When L12 CrPt3 (Pm-3m) (biaxially strained by +2.25% in the (110) plane) is calculated with r2SCAN+SOC, the net magnetization is 0.76 μB per atom. When CrPt3 (Pm-3m) is measured, the net moment is 0.63 μB/atom (from the magnetisation, on an annealed alloy).

We ran PBEsol+SOC on LiFeF4 (Cmmm) ([100] axis strained uniaxially by +1.6%) and found that its net magnetization is 0.00 μB per atom.

When ErCu4Zn (F-43m) (fixed ScCu4Zn cell) is calculated with r²SCAN, the net magnetization is 0.48 μB per atom.

When VCuPd2 (I-4m2) is calculated with HSE, the net magnetization is 0.54 μB per atom.

When Cr2Fe (Cmcm) is calculated with r2SCAN+SOC, the net magnetization is 0.74 μB per atom.

We ran DFT-LDA on antiperovskite Gd3AlC (biaxially strained by -1.2% in the (001) plane) and found that its net magnetization is 4.24 μB per atom.

We ran PBEsol+SOC on LiRuF6 (P312) and found that its net magnetization is 0.37 μB per atom.

We ran BEEF-vdW on stannite Cu2MnSnS4 (biaxially strained by +1.5% in the (110) plane) and found that its net magnetization is 0.62 μB per atom. In the lab, unstrained Cu2MnSnS4 (I-42m) shows a saturation moment per atom of 0.5875 μB (in a saturating field, 1.4 K, vibrating-sample magnetometry).

When AlCo3Pt2 (P2/m) is calculated with BLYP+SOC, the net magnetization is 0.64 μB per atom.

We ran vdW-DF2 on MoN2F4 (P-1) (at 4 GPa) and found that its net magnetization is 0.29 μB per atom.

We ran TPSSh on OsHBr6 (C2/m) (at 2 GPa) and found that its net magnetization is 0.00 μB per atom.

When CrPdNi4 (F-43m) is calculated with AM05 (remark: not the ground state), the net magnetization is 0.29 μB per atom.

When NiCoS2 (P-4m2) (under uniaxial strain of +1.5% in the [100] direction, other dimensions fixed) is calculated with mBEEF, the net magnetization is 0.08 μB per atom.

When Fe6ZnGe (P4/mmm) is calculated with r²SCAN, the net magnetization is 1.84 μB per atom.

When Ni2MnCu (C2/c) is calculated with AM05 (remark: not the ground state), the net magnetization is 1.10 μB per atom.

We ran LAK on VAu (P4/nmm) (fixed TiAu cell) and found that its net magnetization is 0.62 μB per atom.